## SrRu2Ga5 (space group Immm), +3% shear strain between [010] and [100]
HSE06 hybrid DFT results
computed band gap: 0.00 eV

## magnesium hafnate (space group P4mm, tetragonal)
r2SCAN meta-GGA results
volume: 13.5 Å³ per atom

## Zr2Hf2PtSe10 (space group P3m1)
DFT-LDA results
remark: doubtful: it includes the strain energy of another functional's geometry
formation energy: -1.14 eV per atom

## CBrAs (space group R3m)
r²SCANh results
computed band gap: 3.90 eV

## Ni3RuCaO8 (space group R-3m, rhombohedral)
r2SCAN meta-GGA results
density: 4.676 g/cm³
mean distance to the nearest neighbour: 1.951 Å
lattice constant a: 5.764 Å
lattice constant c: 16.48 Å
mean distance from the Ca site to its 6 nearest neighbours: 2.382 Å

## C5H13Cl3N2Zn (space group P21), at 4 GPa
r²SCAN+D3(BJ) results
computed smallest direct gap: 6.077 eV

## WMo3N4 (space group C2/m), +1% uniaxial strain along [001]
r2SCAN meta-GGA results
longest distance from N to its first shell of neighbours: 2.234 Å
mean transverse strain: -0.229 %

## AuKH3 (space group I4/mmm, tetragonal)
DFT (PBEsol) results
remark: without LO-TO splitting
highest zone-center phonon frequency: 1828 cm⁻¹

## GaIn5Sb6 (space group C222, orthorhombic)
MACE-MPA-0 (machine-learned potential) results
volume: 35.0 Å³ per atom

## HfRb4Se4 (space group I-42m, tetragonal), +2.25% (001) biaxial strain
HSE06 hybrid DFT results
computed smallest direct gap: 3.010 eV
energy relative to the unstrained cell: 3.533 meV/atom
mean in-plane stress, positive in tension: 0.492 GPa

## niobium monosulfide (space group P-6m2, hexagonal), +1% (10-10) biaxial strain
BEEF-vdW results
density of states within about 0.2 eV of the Fermi level: 0.665 states/eV per atom
mean Fermi velocity: 5.412 10⁵ m/s
energy relative to the unstrained cell: 3.168 meV/atom
mean in-plane stress, positive in tension: 3.319 GPa

## CoLa2MgO6 (space group R-3, rhombohedral), uniaxial [0001] strain of +0.8%
r2SCAN meta-GGA results
computed band gap: 0.00 eV

## Al5InP2As4 (space group P3m1, trigonal), -0.5% (0001) biaxial strain
GFN1-xTB (tight binding) results
energy relative to the unstrained cell: 0.401 meV/atom
mean in-plane stress, positive in tension: -0.582 GPa

## PdPtSi (space group Amm2, orthorhombic), uniaxial [100] strain of -1.5%
r2SCAN meta-GGA results
computed band gap: 0.00 eV

## PbScIO6 (space group P312, trigonal)
M05 results
computed band gap: 4.31 eV

## oxygen (space group I4/mmm, tetragonal), P = 4 GPa
r²SCAN+D3(BJ) results
density of states within about 0.2 eV of the Fermi level: 0.355 states/eV per atom
mean Fermi velocity: 6.024 10⁵ m/s

## SbNSe (space group P21/c), +2% biaxial strain in the (001) plane
optB88-vdW results
hole mass (harmonic mean over directions): 0.318 m_e

## silver (space group R-3m, rhombohedral)
r²SCAN+SOC results
density of states within about 0.2 eV of the Fermi level: 0.264 states/eV per atom
mean Fermi velocity: 14.10 10⁵ m/s

## Zn2SSe (space group I41/amd)
r2SCAN meta-GGA results
formation energy: -0.59 eV per atom

## RuMnLaP2 (space group I-4m2, tetragonal)
DFT (PBEsol) results
density of states within about 0.4 eV of the Fermi level: 0.653 states/eV per atom

## CdMgRb2F6 (space group Fm-3m, cubic)
HSE06 hybrid DFT results
mean electron effective mass: 0.53 electron masses

## PbSnFe (space group Ima2, orthorhombic), non-spin-polarized
r²SCAN+rVV10 results
remark: doubtful: it includes the strain energy of another functional's geometry
energy relative to the ferromagnetic start: 894.5 meV per Fe atom

## Hg2Zn3Se5 (space group R3m)
r2SCAN meta-GGA results
lattice constant a: 4.134 Å
lattice constant c: 51.39 Å
density: 6.498 g/cm³
mean distance to the nearest neighbour: 2.508 Å

## Na2PbSiSe4 (space group I-42m)
HSE06 hybrid DFT results
computed band gap: 2.69 eV

## PdIr3 (space group Pmmn, orthorhombic), lattice fixed to that of Co3Pd
r2SCAN meta-GGA results
mean distance to the nearest neighbour: 2.533 Å
mean distance from the Ir site to its 12 nearest neighbours: 2.562 Å

## Hg2Cd3S3Te2 (space group I-4m2, tetragonal), uniaxial [001] strain of +1.2%
HSE06 hybrid DFT results
computed band gap: 0.68 eV

## CsNiIrCl6 (space group P312)
DFT (PBEsol) results
lowest optical phonon at the zone centre (negative if imaginary): 40.71 cm⁻¹

## Cd3BeS2Te2 (space group R3m, rhombohedral)
DFT (PBEsol) results
remark: without LO-TO splitting
highest zone-center phonon frequency: 574 cm⁻¹

## Pd2Pt2Ni3 (space group Cmmm)
r2SCAN meta-GGA results
volume: 13.8 Å³ per atom

## Pb4ZnS5 (space group R-3m)
HSE06 hybrid DFT results
density: 7.220 g/cm³
mean distance to the nearest neighbour: 2.869 Å
lattice constant a: 4.078 Å
lattice constant c: 50.52 Å
mean distance from the Zn site to its 6 nearest neighbours: 2.684 Å

## 2H-CuYO2 (space group P63/mmc, hexagonal)
HSE06 hybrid DFT results
lattice constant a: 3.522 Å
lattice constant c: 11.41 Å
density: 4.999 g/cm³
mean distance to the nearest neighbour: 1.938 Å
experiment: a = 3.522, c = 11.42 Å (powder)

## WNb2TaS8 (space group P-6m2, hexagonal)
GFN1-xTB (tight binding) results
remark: doubtful: it relaxed to a cell whose proportions differ from the given one's by over 8%
density of states within about 0.4 eV of the Fermi level: 0.679 states/eV per atom